Calculated properties

We ran r2SCAN+rVV10 on TlAlSe2 (space group I4/mcm) and found that its volume is 26 Å³ per atom.
When trigonal In$_{2}$Ga$_{4}$O$_{9}$ (space group #165) is calculated with r²SCAN, the volume is 11 Å³ per atom.
When SrY2Si3O10 (space group P-1) is calculated with r²SCAN, the volume is 13 Å³ per atom. Experiment gives it a volume of 12.83 Å³/atom (diffraction).
We ran r2SCAN+rVV10 on monoclinic Al$_{3}$AsSe$_{3}$ (space group #8) and found that its volume is 24 Å³ per atom.
We ran r²SCAN on W5Ge3 (space group I4/mcm) and found that its volume is 15 Å³ per atom.
We ran r²SCAN on rhombohedral NiSc$_{7}$Cl$_{12}$ (space group #148) and found that its volume is 23 Å³ per atom.
We ran r2SCAN+rVV10 on Pt2SnS6 (space group C2/m) and found that its volume is 21 Å³ per atom.
When monoclinic CaVSi$_{2}$O$_{6}$ (space group #15) is calculated with r2SCAN+U, the volume is 11 Å³ per atom.
We ran r²SCAN on ErNiBC (space group P4/nmm) and found that its volume is 12 Å³ per atom.
When Ce(H2PO2)3·H2O (space group P-1) is calculated with r2SCAN+rVV10, the volume is 11 Å³ per atom. Measurements on Ce(H2PO2)3·H2O (P-1) find a volume of 11.68 Å³/atom (diffraction).
We ran r²SCAN on pyrochlore Tb$_{2}$Sn$_{2}$O$_{7}$ and found that its volume is 13 Å³ per atom.
We ran r²SCAN on tetragonal CuCdF$_{4}$ (space group #140) and found that its volume is 12 Å³ per atom. In experiments on it, the volume is 12.21 Å³/atom (293 K, diffraction).
When tetragonal Sc$_{2}$S (space group #129) is calculated with r²SCAN, the volume is 21 Å³ per atom.
We ran r²SCAN on tetragonal V$_{2}$O(PO$_{4}$) and found that its volume is 11 Å³ per atom.
When ThGeO4 (space group I41/amd) is calculated with r²SCAN, the volume is 14 Å³ per atom. When it is measured, the volume is 14.24 Å³/atom (diffraction).
When NaAlSi$_{2}$O$_{6}$ jadeite is calculated with r²SCAN, the volume is 10 Å³ per atom. In experiments on NaAlSi2O6 (C2/c), the volume is 10.02 Å³/atom (2 K, diffraction).
When cubic Ag$_{3}$CrO$_{4}$F (space group #215) is calculated with r²SCAN, the volume is 14 Å³ per atom.
When monoclinic BaV(PO$_{4}$)$_{2}$ (space group #12) is calculated with r2SCAN+U, the volume is 14 Å³ per atom.
We ran r²SCAN on BaEu2PtO5 (space group P-4b2) and found that its volume is 15 Å³ per atom. Experimentally, BaEu2PtO5 (P-4b2) has a volume of 14.51 Å³/atom (diffraction).
We ran r²SCAN on rhombohedral Sr$_{7}$CaPd$_{2}$O$_{12}$ (space group #155) and found that its volume is 14 Å³ per atom.
We ran r²SCAN on Mg2RuH6 (space group Fm-3m) and found that its volume is 8 Å³ per atom.
We ran r2SCAN+U on trigonal CaMnTeO$_{6}$ (space group #149) and found that its volume is 12 Å³ per atom.
We ran r²SCAN on Na2CuP (space group Cmcm) and found that its volume is 19 Å³ per atom. In experiments on it, the volume is 20.05 Å³/atom (diffraction).
We ran r²SCAN on Al3O3N (space group Pnma) and found that its volume is 9 Å³ per atom.
When tetragonal Cs$_{5}$Au$_{3}$H (space group #140) is calculated with r²SCAN, the volume is 42 Å³ per atom.
When rhombohedral LiOsF$_{6}$ (space group #148) is calculated with r²SCAN, the volume is 13 Å³ per atom.
When monoclinic KYb(CO$_{3}$)$_{2}$ (space group #15) is calculated with r²SCAN, the volume is 13 Å³ per atom.
We ran r²SCAN on rhombohedral Sr$_{3}$YIrO$_{6}$ (space group #167) and found that its volume is 14 Å³ per atom.
When Ti6CO2 (space group P-31m) is calculated with r²SCAN, the volume is 12 Å³ per atom.
We ran r²SCAN on K2Sm2IrO7 (space group R-3c) and found that its volume is 14 Å³ per atom.
When orthorhombic AgGaS$_{2}$ (space group #33) is calculated with r²SCAN, the volume is 22 Å³ per atom. Experimentally, AgGaS2 (I-42d) has a volume of 21.15 Å³/atom (diffraction).
We ran r2SCAN+rVV10 on AgHg2InS4 (space group Cm) and found that its volume is 25 Å³ per atom.